Computed values

trigonal Bi2Cs3Br9 in P-3m1, no. 164, +1.5% biaxial strain parallel to (0001); PBEsol; computed electronic band gap 2.37 eV [expt.: Bi2Cs3Br9 (P-3m1): optical gap 2.84 eV (at the exciton peak, at room temperature, by spectroscopic ellipsometry, on a single crystal)]
GeBi2Se4 in R3m; r2SCAN; mh* (harmonic average over directions) 0.384 m₀
trigonal SnInO3 in P-31m, no. 162; r2SCAN+D3(BJ); volume per atom 17.0 A^3/atom
tetragonal Li2AgPS4 in I-42m, no. 121, sheared by +4.5% between the [100] and [001] axes; r2SCAN; computed Eg^dir 2.978 eV
rhombohedral AlZnPS in R3m, no. 160; mBEEF; volume per atom 20.2 A^3/atom
orthorhombic W2Nb2CN3 in Pmm2, no. 25; PBEsol; θD from the mean sound velocity 643.9 K
trigonal Zn2Sc in P-3m1, no. 164; r2SCAN; volume per atom 16.7 A^3/atom
hexagonal NbTi2Si3 in P-6m2, no. 187; PBEsol; ΔHf -0.50 eV per atom
HgF2 in Fm-3m; PBEsol; Hill-averaged shear modulus GH 13.76 GPa; Hill-averaged Young's modulus 39.50 GPa; elastic constant C11 151.5 GPa; elastic constant C12 76.47 GPa; elastic constant C44 5.94 GPa; maximum zone-centre phonon frequency ω_max of the modelled cell 362.4 1/cm
trigonal SnNiAuIn in P3m1, no. 156, -0.75% biaxial strain parallel to (11-20); r2SCAN+rVV10 (remark: doubtful); strain energy 0.815 meV/atom
orthorhombic In2Al3As3Bi2 in Imm2, no. 44; PBEsol; θD from the mean sound velocity 222.9 K
orthorhombic CrP4 in Immm, no. 71; HSE06 (remark: doubtful: it relaxed to a cell whose proportions differ from the given one's by over 8%); computed electronic band gap 0.00 eV